Simulation summary

A two-dimensional crystal of ScSnSbTe₄ was studied in r2SCAN, where its mean electron effective mass equals 0.16 electron masses. CuTa₂ (P4/mmm) was studied in PBEsol, where its volume equals 17.5 Å³ per atom. HfNb4N5 (Immm) was studied in PBE+SOC (remark: doubtful: it includes the strain energy of another functional's geometry), where its formation energy equals -1.35 eV per atom. Within LDA, a two-dimensional crystal of ZrNbS₂Te₂ is found to have a density of states within about 0.2 eV of the Fermi level of 0.605 states/eV per atom. Within PBE, GaAl2BN4 (Pm) is found to have a calculated smallest direct gap of 3.551 eV. ScCuO₂ (P6̄m2) (under 5 GPa pressure) was studied in PET-OMat-S+D3(BJ) (machine-learned potential), where its volume equals 11.8 Å³ per atom. Experimentally, ScCuO2 (P63/mmc) at ambient pressure has a volume of 12.79 Å³/atom (250 K, diffraction). Within MACE-MPA-0 (machine-learned potential), Nb₃Zr₂CN₄ (Immm) ((001) plane strained biaxially by -3%) is found to have an energy relative to the unstrained cell of 29.16 meV/atom and a mean in-plane stress, positive in tension of -13.91 GPa. Ta₄HfC₅ (Immm) (+1% strain along the [001] axis, no transverse cell relaxation) was studied in PBE, where its density of states within about 0.2 eV of the Fermi level equals 0.276 states/eV per atom, its energy relative to the unstrained cell equals 1.724 meV/atom and its uniaxial stress, positive in tension equals 5.568 GPa. Mn₄Sc₄Si₇ (Fmmm) was studied in PBE, where its volume equals 14.7 Å³ per atom. HfZrO4 (P-4m2) was studied in PBEsol, where its volume equals 11.0 Å³ per atom. Within PBE+U, Mn2FeGaO5 (P63/mmc) is found to have a largest spin moment on one atom of 4.540 μB. AlYIn₂N₄ (Cm) was studied in vdW-DF2, where its hole mass (harmonic mean over directions) equals 1.441 m_e. TaOS (Cmmm) (at 8 GPa) was studied in LDA, where its density of states within about 0.2 eV of the Fermi level equals 0.495 states/eV per atom. Within HSE06@PBE, hexagonal Y₂O₃ (P3̄m1) ((0001) plane strained biaxially by +1%) is found to have a calculated band gap of 5.83 eV. Experiment gives unstrained Y2O3 (Ia-3) a band gap of 5.6 eV (approximate value). Mo₃Sb₂ (R3̄m) was studied in r2SCAN, where its formation energy equals 0.11 eV per atom. Within r2SCAN, Zn₂Sc₂CP₂ (P6̄m2) ((0001) plane strained biaxially by -3.6%) is found to have a calculated band gap of 0.00 eV. Ga2Al2PN3 (Amm2) (Amm2 order) was studied in LDA (remark: doubtful: it includes the strain energy of another functional's geometry), where its formation energy equals -0.92 eV per atom. Within PBE, Ni₂MnO₄ (Fd3̄m) (remark: not the ground state) is found to have a net magnetic moment of 0.98 μB per atom. Within GFN1-xTB (tight binding), ordered Si₀.₅Ge₀.₅ (P6₃/mmc) is found to have a bulk modulus of 104 GPa. Within PBE+rVV10L, NbSi₂ (Fm3̄m) is found to have an energy relative to the P6422 structure of 941.4 meV/atom. wurtzite GaN (P63mc) was studied in r2SCAN (remark: without LO-TO splitting), where its highest zone-center phonon frequency equals 695 cm⁻¹. When it is measured, the highest zone-centre phonon is 692 cm⁻¹ (300 K, inelastic x-ray scattering). Zn₂HgCdSe₄ (P3m1) (P3m1 site ordering, fraction of unlike pairs = 10%) was studied in HSEsol (remark: doubtful: it includes the strain energy of another functional's geometry), where its energy relative to the P3m1 order with 20% unlike pairs equals 0.335 meV/atom. Mg3Al2N4 (C2/c) (+2.4% uniaxial strain along [100], other dimensions held) was studied in PBE, where its mean electron effective mass equals 0.25 electron masses. Within GFN1-xTB (tight binding), Ga₂InP₃ (I4̄m2) (biaxially strained by +2.25% in the (110) plane, cell otherwise fixed) is found to have an energy relative to the unstrained cell of 11.46 meV/atom and a mean in-plane stress, positive in tension of 3.284 GPa. GaAlAsBi (Pmm2) (+2% strain along the [001] axis, no transverse cell relaxation) was studied in r2SCAN, where its calculated band gap equals 0.00 eV. GaIn₃Cu₄O₈ (P2/m) was studied in MACE-MPA-0 (machine-learned potential), where its formation energy equals -1.30 eV per atom. Hf₃PbSr₂O₉ (P4/mmm) was studied in PBE, where its lattice constant a equals 4.142 Å, its lattice constant c equals 12.43 Å, its density equals 8.266 g/cm³ and its mean distance to the nearest neighbour equals 2.238 Å. ordered ZnS₀.₅Se₀.₅ (P4̄m2) (biaxially strained by +1.5% in the (110) plane, cell otherwise fixed) was studied in PBE, where its lowest optical phonon at the zone centre (negative if imaginary) equals 81.41 cm⁻¹, its mean electronic relative permittivity equals 6.689 and its long-wavelength refractive index (mean over directions) equals 2.586. GdPt2AgZn2 (Imm2) was studied in PBE, where its lattice constant a equals 5.261 Å, its lattice constant b equals 5.565 Å, its lattice constant c equals 7.228 Å, its density equals 12.34 g/cm³, its mean distance to the nearest neighbour equals 2.720 Å and its shortest distance from Zn to its first shell of neighbours equals 2.610 Å. TaMgO₃ (Pm3̄m) was studied in MACE-MPA-0 (machine-learned potential) (remark: without LO-TO splitting), where its highest zone-center phonon frequency equals 605 cm⁻¹. Within revPBE+D3(BJ), SrCsI₃ (P1) is found to have a mean electron effective mass of 0.35 electron masses. Within GW (G0W0@PBE), zincblende CdTe (applied [110]–[001] shear of +4.5%) is found to have a calculated smallest direct gap of 1.306 eV. In experiments on unstrained CdTe (zinc blende, F-43m), the band gap is 1.5 eV.